Crystal; Symmetry; Case; Theory; Remark; Result; expt.
zinc blende ZnSe; -; biaxially strained by -2% in the (001) plane; PBEsol; doubtful; "mean electronic dielectric constant ε_∞ 7.402; isotropically averaged refractive index n(λ → ∞) 2.721"; unstrained ZnSe (F-43m): electronic permittivity = 5.9, refractive index = 2.44 (at 2000 nm, 298 K)
HgIn2Se4; I-4; +0.75% biaxial strain in the (001) plane; PBE; -; mean atomic volume 31 A^3/atom; unstrained HgIn2Se4 (I-4): volume = 28.00 Å³/atom (diffraction)
NiZnO2; Cm; -; PBEsol; -; formation energy from the elements -1.0 eV atom⁻¹; -
cubic CaZrO3; Pm-3m; at 1.5 GPa; HSEsol; -; calculated VBM–CBM gap 4.8 eV; -